Computed values

| Formula | Symmetry | experiment | Functional | Remark | Result |
|---|---|---|---|---|---|
| (H6IO6)(HSO4) | P-1 | - | r2SCAN+rVV10 | - | pressure derivative of the band gap -25.6 meV/GPa; calculated V(dE_g/dV) 0.38 eV; calculated logarithmic volume derivative of the minimum direct bandgap 0.38 eV; hydrostatic bulk modulus 14.7 GPa |
| topaz (Al2SiO4F2) | - | bulk modulus 170.1 GPa (topaz, single crystal, 293 K, Reuss value from single-crystal elastic constants) | DFT (r2SCAN) | - | pressure derivative of the band gap 57.0 meV/GPa; calculated V(dE_g/dV) -9.32 eV; calculated logarithmic volume derivative of the minimum direct bandgap -9.32 eV; hydrostatic bulk modulus 164 GPa |
| CaSnTeO6 | P312, trigonal | - | DFT (r2SCAN) | - | pressure derivative of the band gap 39.0 meV/GPa; calculated V(dE_g/dV) -3.70 eV; calculated logarithmic volume derivative of the minimum direct bandgap -4.71 eV; hydrostatic bulk modulus 94.9 GPa |
| zircon-type TmPO4 | - | bulk modulus 144 GPa (zircon, 300 K, high-pressure XRD) | DFT (r2SCAN) | 4f levels left out | pressure derivative of the band gap 50.3 meV/GPa; calculated V(dE_g/dV) -8.07 eV; calculated logarithmic volume derivative of the minimum direct bandgap -8.07 eV; hydrostatic bulk modulus 160 GPa |
| Nb3O5 | Cc | - | DFT (r2SCAN) | - | pressure derivative of the band gap -45.8 meV/GPa; calculated V(dE_g/dV) 7.55 eV; calculated logarithmic volume derivative of the minimum direct bandgap 6.14 eV; d ln M/d ln V 2.20; hydrostatic bulk modulus 165 GPa |
| TeS2O8 | C2/m, monoclinic | - | r2SCAN+rVV10 | - | pressure derivative of the band gap -56.9 meV/GPa; calculated V(dE_g/dV) 0.95 eV; calculated logarithmic volume derivative of the minimum direct bandgap 0.20 eV; hydrostatic bulk modulus 16.8 GPa |
| zeolite SSZ-24 (SiO2) | P6/mcc | SiO2 (amorphous, silica glass): bulk modulus 37 GPa | DFT (r2SCAN) | - | pressure derivative of the band gap 39.4 meV/GPa; calculated V(dE_g/dV) -2.62 eV; calculated logarithmic volume derivative of the minimum direct bandgap -2.62 eV; hydrostatic bulk modulus 66.4 GPa |
| C9H16N3O2P | P2_1, monoclinic | - | r2SCAN+rVV10 | - | pressure derivative of the band gap -138 meV/GPa; calculated V(dE_g/dV) 1.91 eV; calculated logarithmic volume derivative of the minimum direct bandgap 1.45 eV; hydrostatic bulk modulus 13.8 GPa |
| NbOBr2 | C2, monoclinic | - | r2SCAN+rVV10 | - | pressure derivative of the band gap -27.0 meV/GPa; calculated V(dE_g/dV) 0.65 eV; calculated logarithmic volume derivative of the minimum direct bandgap 1.01 eV; hydrostatic bulk modulus 24.2 GPa |
| double perovskite Sr2NdSbO6 | - | - | DFT (r2SCAN) | 4f levels left out | pressure derivative of the band gap 41.0 meV/GPa; calculated V(dE_g/dV) -5.60 eV; calculated logarithmic volume derivative of the minimum direct bandgap -6.25 eV; hydrostatic bulk modulus 137 GPa |
| Sr2ScF7 | P2_1/c, monoclinic | - | DFT (r2SCAN) | - | pressure derivative of the band gap 14.3 meV/GPa; calculated V(dE_g/dV) -1.09 eV; calculated logarithmic volume derivative of the minimum direct bandgap -1.14 eV; hydrostatic bulk modulus 76.0 GPa |
| lindgrenite (Cu3Mo2O8(OH)2) | - | - | DFT (r2SCAN) | - | pressure derivative of the band gap -36.2 meV/GPa; calculated V(dE_g/dV) 1.83 eV; calculated logarithmic volume derivative of the minimum direct bandgap 1.71 eV; d ln M/d ln V 0.08; hydrostatic bulk modulus 50.6 GPa |